{"formula": "Pb2AlBiO6", "sg": "I4/m", "xc": "OFR2", "average volume per atom [Å³ per atom]": 12.8}
{"formula": "Y2RePt3Si4", "sg": "P-4m2", "xc": "PET-MAD-S 1.6 (machine-learned potential)", "average volume per atom [Å³ per atom]": 17.1}
{"formula": "YAB (YAl3B4O12)", "case": "pressure: 16 GPa", "xc": "PET-OMat-S (machine-learned potential)", "average volume per atom [Å³ per atom]": 8.6, "observed": "YAl3B4O12 (R32) at ambient pressure: volume = 9.03 Å³/atom (diffraction)"}
{"formula": "Ge3Si3N8", "sg": "R3", "xc": "PBEsol", "average volume per atom [Å³ per atom]": 10.4}
{"formula": "Li4SiGeS6", "sg": "Cm", "case": "(001)-plane biaxial strain: -1.5%", "xc": "r2SCAN", "average volume per atom [Å³ per atom]": 19.2}
{"formula": "Kr", "sg": "P63/mmc", "case": "pressure: 1 GPa", "xc": "PET-MAD-S 1.6+D3(BJ) (machine-learned potential)", "average volume per atom [Å³ per atom]": 37.9}
{"formula": "Sr2SI2", "sg": "P-3m1", "xc": "rev-vdW-DF2", "average volume per atom [Å³ per atom]": 36.7}
{"formula": "NpSe", "sg": "Fm-3m", "xc": "LDA", "average volume per atom [Å³ per atom]": 22.3}
{"formula": "CoAl2TeO8", "sg": "Cmmm", "xc": "PBEsol", "average volume per atom [Å³ per atom]": 9.5}
{"formula": "LaGaOSe2", "sg": "P4/nmm", "xc": "PBEsol", "average volume per atom [Å³ per atom]": 20.8}
{"formula": "C4H8Cl2N8Zn", "sg": "P21/c", "case": "pressure: 6 GPa", "xc": "PET-OMat-S+D3(BJ) (machine-learned potential)", "average volume per atom [Å³ per atom]": 9.3, "observed": "C4H8Cl2N8Zn (P21/c) at ambient pressure: volume = 12.12 Å³/atom (293 K, diffraction)"}
{"formula": "BaSrLaTaO6", "sg": "Cm", "case": "[001] axis strained uniaxially by +1.5%", "xc": "HSE06", "average volume per atom [Å³ per atom]": 15.7}
{"formula": "YScNb3C4", "sg": "Cm", "case": "(001)-plane biaxial strain: -1.2%", "xc": "PBEsol", "average volume per atom [Å³ per atom]": 13.0}
{"formula": "Cu3In2Bi", "sg": "Amm2", "case": "pressure: 5 GPa", "xc": "PBEsol", "average volume per atom [Å³ per atom]": 17.8}
{"formula": "PuS", "sg": "P63/mmc", "case": "started as wurtzite", "xc": "PBEsol", "average volume per atom [Å³ per atom]": 25.7, "observed": "PuS (Fm-3m): volume = 21.27 Å³/atom (diffraction)"}
{"formula": "UFe2Si2", "sg": "I4/mmm", "case": "(001)-plane biaxial strain: +0.75%", "xc": "PBEsol", "average volume per atom [Å³ per atom]": 14.1}